First-principles data

With r2SCAN, we obtain for orthorhombic Mg4SSe2Te (Pmm2, No. 25) (remark: doubtful) a mh* (harmonic average over directions) of 0.698 m_0.
Calculations on monoclinic NaK3N4Cl2 (Cm, No. 8) with r2SCAN yield an enthalpy of formation of -0.94 eV atom⁻¹.
With HSE06, we obtain for orthorhombic HgF2 (Pnma, No. 62) (+3% uniaxial strain along [100], other dimensions held) a lowest q = 0 optical phonon frequency ν_opt (minus sign if imaginary) of 26.71 cm^-1.
Calculations on tetragonal InRu3Si2 (P4/mmm, No. 123) with r²SCAN-L yield a density of states within about 0.2 eV of the Fermi energy of 0.484 states/eV per atom.
With HSE06, we obtain for Mg2CoZn2Cu (C2/m) a cell volume per atom of 14.7 Å³ per atom.
Calculations on Y2Se3 (C2/m) with SCAN0 yield a computed band gap Eg of 3.05 eV.
Calculations on tetragonal ZnVZr2 (P4/mmm, No. 123) with TM yield a density of states within about 0.2 eV of the Fermi energy of 1.423 states/eV per atom and an average Fermi velocity of 2.620 10⁵ m/s.
Calculations on Ga7PSb6 (I-4m2) with LDA yield an enthalpy of formation of -0.16 eV atom⁻¹.
With PBEsol, we obtain for rhombohedral Sc3RhS6 (R-3, No. 148) an electron band mass of 0.97 m_0.
With HSE06, we obtain for tetragonal GaInSc2N4 (P4mm, No. 99) a computed lowest direct band-gap energy E_dir of 1.599 eV.
Calculations on monoclinic Ni10CoMn (C2/m, No. 12) with PBEsol yield a cell volume per atom of 10.5 Å³ per atom.
With BEEF-vdW, we obtain for tetragonal InLi2CaS4 (I-42m, No. 121) a cell volume per atom of 22.0 Å³ per atom.
Calculations on monoclinic ordered SiSe1.5S0.5 (C2, No. 5) with PET-OMAD-S+D3(BJ) (machine-learned potential) (remark: doubtful: it relaxed to a cell whose proportions differ from the given one's by over 8%) yield a lattice thermal conductivity (κxx + κyy + κzz)/3 at 300 K of 4.787 W/mK and a mean phonon thermal conductivity κph at 300 K, excluding phonon-isotope scattering of 4.940 W/mK.
Calculations on tetragonal CO2 (P42/mnm, No. 136) with LDA (remark: without LO-TO splitting) yield an ω_max(Γ) of 2389 cm^-1. Measurements on CO2 (alpha-CO2 (cubic), Pa-3) find a highest zone-centre phonon of 2344 cm⁻¹ (film, 65 K, infrared transmission spectroscopy).
With LDA, we obtain for Pt3O8 (R-3) a density of states within about 0.4 eV of the Fermi energy of 0.615 states/eV per atom.
With PBEsol, we obtain for BeIn2SiN4 (I-42m) a static εr of 12.5.